{"compound": "CoFe", "space_group": "Amm2", "system": "under uniaxial strain of -1% in the [001] direction", "experiment": "unstrained CoFe (ordered CsCl type, Pm-3m): saturation moment per atom 2.5 μB (298 K, atomically ordered, approximate value)", "method": "GGA-PBE", "net moment [μB/atom]": 2.18}
{"compound": "MnGa4", "space_group": "Im-3m", "system": "+3.6% biaxial strain in the (001) plane", "method": "LDA (VWN)", "net moment [μB/atom]": 0.00}
{"compound": "Na5NiSO2", "space_group": "P4/mmm", "system": "+2% biaxial strain in the (100) plane, other dimensions held", "method": "GGA-PBE", "net moment [μB/atom]": 0.11}
{"compound": "Ti2Ta2Ru5Ni", "space_group": "P4mm", "system": "-2.4% uniaxial strain along [100]", "method": "GGA-PBEsol", "net moment [μB/atom]": 0.06}
{"compound": "Bi2Mn2Fe2O9", "space_group": "P2_1/c", "method": "PBE+U", "net moment [μB/atom]": 0.00}
{"compound": "L12 Fe3Pt", "space_group": "Pm-3m", "system": "-2% uniaxial strain along [001]", "experiment": "unstrained Fe0.75Pt0.25 (alloy, Fm-3m): saturation moment per atom 2.2 μB (magnetization)", "method": "GGA-PBE", "net moment [μB/atom]": 2.01}
{"compound": "VReSe4", "space_group": "P-6m2", "system": "at 6 gigapascals", "method": "LDA", "net moment [μB/atom]": 0.00}
{"compound": "Fe2PtPdNi8", "space_group": "P2/m", "system": "+3% (001) biaxial strain", "method": "GGA-PBE", "net moment [μB/atom]": 0.97}
{"compound": "Fe2Se3O9", "space_group": "P63/m", "system": "+3% uniaxial strain along [0001], other dimensions held", "method": "r²SCAN", "remark": "not the ground state", "net moment [μB/atom]": 0.71}
{"compound": "FeCoNi2", "space_group": "F-43m", "method": "r²SCAN", "net moment [μB/atom]": 1.49}
{"compound": "rhombohedral bismuth ferrite", "space_group": "R3c", "system": "under biaxial strain of +3.6% in the (0001) plane, other dimensions fixed", "experiment": "BiFeO3 (perovskite): saturation moment per atom 0.01 μB (in a saturating field, 5 K, weak ferromagnetism of canted antiferromagnet, epitaxial film, SQUID magnetometry)", "method": "mBJ", "net moment [μB/atom]": 0.00}
{"compound": "Ni", "space_group": "Fm-3m", "system": "-2.25% uniaxial strain along [110]", "experiment": "unstrained Ni (Fm-3m): saturation moment per atom 0.6 μB (bulk)", "method": "GGA-PBEsol", "net moment [μB/atom]": 0.65}
{"compound": "L12 Pd3Fe", "space_group": "Pm-3m", "system": "+2.4% biaxial strain in the (001) plane, other dimensions held", "experiment": "unstrained Pd3Fe (Pm-3m): saturation moment per atom 1.09 μB (experimental moment per formula unit)", "method": "GGA-PBEsol", "net moment [μB/atom]": 1.08}
{"compound": "V3Mn3Sn2", "space_group": "Pm", "system": "uniaxially strained by +2% along [010], zero transverse strain", "method": "LDA", "net moment [μB/atom]": 0.38}
{"compound": "ordered CoPdSi0.5Ge0.5", "space_group": "P-6m2", "method": "GGA-PBEsol", "remark": "not the ground state", "net moment [μB/atom]": 0.17}
{"compound": "Fe9CoPtPd", "space_group": "Pm", "method": "GGA-PBEsol", "net moment [μB/atom]": 2.20}